## arsenic monoselenide in P2_1/c
HSE06+D3(BJ) results
calculated band gap: 1.82 eV
observed: AsSe (amorphous): optical gap 1.55 eV (298 K, glass; edge at 15% transmission, 0.178 cm thick (absorption about 8 cm-1), optical transmission)

## In5Al2Sb7 in I-4m2, with the lattice vectors of Ga5Al2Sb7
HSE results
calculated band gap: 1.13 eV

## Au4B4TeSSe6 in P1, on the lattice of Ag4B4TeSSe6
HSE results
calculated band gap: 1.67 eV

## γ-iron, uniaxial strain ε = -1% along [110]
r²SCAN+SOC results
calculated band gap: 0.00 eV
observed: unstrained Fe (gamma, Fm-3m): band gap 0 eV (metallic, no gap)

## Tm3PbGe in Pm-3m
LDA results
calculated band gap: 0.00 eV

## Nd2CuO4 in I4/mmm, at 3 GPa
r²SCAN results
calculated band gap: 0.00 eV

## PtCu3 in Pm-3m, biaxially strained by -1% in the (110) plane
LDA results
calculated band gap: 0.00 eV
observed: unstrained PtCu3 (ordered L1_2, Pm-3m): band gap 0 eV (metallic, no gap)

## Ti3ZrC3 in Cmcm
BLYP results
calculated band gap: 0.00 eV

## LaSnTe3 in P-31m
LDA results
calculated band gap: 0.51 eV

## In2Ga3P4Sb in Cm, uniaxial strain ε = -1.2% along [010]
HSE results
calculated band gap: 1.41 eV

## TaTi2Se4Te2 in P3m1, biaxially strained by +2% in the (0001) plane
r²SCAN results
calculated band gap: 0.00 eV

## Hg2Mg5S4Se3 in R3m
r²SCAN results
calculated band gap: 0.66 eV

## In2S2Te in R3m, uniaxial strain ε = -2.25% along [0001]
HSE06+D3(BJ) results
calculated band gap: 0.00 eV

## H8TiAs2F6 in P-3m1
DD-PBE0 results
calculated band gap: 9.29 eV

## tetragonal calcium titanium oxide in I4/mcm, ε = -2.25% along [001], all other strain components zero
SCAN results
calculated band gap: 2.81 eV
observed: unstrained CaTiO3 (Pnma): band gap 3.5 eV (powder)

## Fe3SnSe2 in P63/mmc
r²SCAN+rVV10 results
calculated band gap: 0.00 eV

## ZnTe in F-43m, +1.12% shear strain between [110] and [001]
SG4 results
calculated band gap: 1.26 eV
observed: unstrained ZnTe (cubic, F-43m): band gap 2.28 eV (300 K, direct)

## Hg2MgZnSe4 in Aem2
HSE results
calculated band gap: 1.17 eV

## Ti5VAlC3 in R3m, uniaxial strain ε = +0.5% along [0001]
GGA-PBEsol results
calculated band gap: 0.00 eV

## Cr2NiGe in P4/mmm
GGA-PBEsol results
calculated band gap: 0.00 eV

## Ir2Pt7 in P-31m
HISS results
calculated band gap: 0.00 eV

## MgCuO2 in Cmme
LAK results
calculated band gap: 0.00 eV

## KVBr6 in F-43m
TASK results
calculated band gap: 0.71 eV

## Sr2UP2O10 in C2/m
revTPSS results
calculated band gap: 2.30 eV

## Bi2Si2O7 in C2/m, +1% (001) biaxial strain, out-of-plane dimension fixed
MN15-L results
calculated band gap: 2.54 eV

## monoclinic aluminium niobate, uniaxial strain ε = -1.6% along [010]
r²SCAN+rVV10 results
calculated band gap: 4.03 eV

## Ni2Pd2In5Bi in P3m1
SG4 results
calculated band gap: 0.00 eV

## Mo3Au2 in I4/mmm
HSE results
calculated band gap: 0.00 eV

## yttrium tantalate in P-4m2
PBE0@PBE results
calculated band gap: 5.07 eV
observed: YTaO4 (P2/c): optical gap 5.1 eV (at an unstated temperature, from absorption and luminescence, on a powder)

## sigma-nickel(II) pyrophosphate
HSE results
remark: not the ground state
calculated band gap: 5.06 eV

## NbMo3Se6Te2 in P3m1, pressure: 4 GPa
vdW-DF-cx results
calculated band gap: 0.00 eV

## Sn2MnSe3S3 in Cm
HISS results
calculated band gap: 0.00 eV